According to r2SCAN+U, manganese orthosilicate (Imma) has an energy of formation of -2.5 eV per atom. In the lab, Mn2SiO4 (tephroite, Pnma) shows a formation enthalpy of -1731.5 kJ/mol (298.15 K).

At the PBEsol+DMFT at 600 K, paramagnetic level, Li4MnGaAs3 (Pmmn) (double counting: following, kelvin: 600) shows a paramagnet's gap by DMFT of 0.0 eV, a paramagnet's largest lasting local moment along one axis by DMFT of 4.6 μB and a largest instantaneous local moment along one axis by DMFT of 4.64 μB.

At the DFT-HSE06 level, sodium indate (R3̄m) shows a calculated least direct gap of 3.67 eV. As measured, it has a band gap of 3.9 eV (powder).

According to DFT-r2SCAN, BeAl3ZrN5 (R3m) has a density of 3.98 g/cm³, an energy above competing phases of 72 meV/atom and a cohesive energy of 5.95 eV/atom.

According to r2SCAN+U+rVV10, BeWCl5 (C2/m) has a largest atomic moment of 1.83 μB and a magnetisation of 0.00 T.

At the DFT-r2SCAN level, La4In2O9 (C2/m) shows a volume of 15 Å³ per atom.

At the DFT-r2SCAN level, epsilon-Cu₃Sn (Pmmn) shows a bulk modulus of 124 GPa. In experiments on it, the bulk modulus is 113.8 GPa (ultrasonic pulse-echo).

At the DFT-r2SCAN level, K1 La1 Te4 (P4/nbm) shows a net moment of 0.0 μB per atom.

According to DFT-r2SCAN, B2 Fe3 Hf1 (P6/mmm) has a largest atomic moment of 1.72 μB, a magnetisation of 0.00 T, a size of the spin polarisation at Fermi level of 0.0 % and a lead of parallel spins over the best other order of -1 meV per magnetic atom.

According to r2SCANh, K3 N3 O1 (Cmmm) has a calculated band gap of 2.1 eV.

According to DFT-r2SCAN, B3 Ir2 (C2/m) has a net moment of 0.0 μB per atom.

According to DFT-r2SCAN, B1 O5 Sc1 Si1 (C2/c) has a volume of 8 Å³ per atom.

At the DFT-HSE06 level, Cs1 Ga1 Se2 (C2/c) shows a calculated least direct gap of 3.54 eV.

At the DFT-r2SCAN level, PaNiSi (I41md) shows a density of 10.00 g/cm³, a cohesive energy of 5.95 eV/atom and a states at Fermi level of 0.92 per eV per atom.

According to r2SCAN+rVV10, C1 F2 Sc2 (R3̄m) has an energy of formation of -2.7 eV per atom.

At the DFT-PBE level, Ca2 Ga1 Li1 (Fm3̄m) shows a density of 2.47 g/cm³, an energy above competing phases of -5 meV/atom, a cohesive energy of 2.29 eV/atom and a states at Fermi level of 0.64 per eV per atom.

According to r2SCAN+rVV10, Ta1 Te4 Ti1 (P2/m) has a volume of 28 Å³ per atom.

According to DFT-r2SCAN, Ag1 H3 O5 S1 (P1) has an energy of formation of -1.1 eV per atom.

According to r2SCAN+U, V2O3F (P21) has a volume of 10 Å³ per atom.

At the r2SCAN+U level, O6 Ra2 V1 W1 (Fm3̄m) shows a largest atomic moment of 2.16 μB, a magnetisation of 0.00 T and a lead of parallel spins over the best other order of -42 meV per magnetic atom.

According to DFT-r2SCAN, O11 S2 Te1 Zn3 (P1) has a volume of 15 Å³ per atom.

According to r2SCAN+rVV10, Cs2 Fe1 Sb1 Se5 (C2/m) has a largest atomic moment of 3.45 μB and a magnetisation of 0.00 T.

At the r2SCAN+rVV10 level, potassium hexachloroniobate(V) (P312) shows a density of 2.38 g/cm³ and a cohesive energy of 3.70 eV/atom.

At the DFT-r2SCAN level, CdGeO3 (I-42d) shows an energy of formation of -1.5 eV per atom.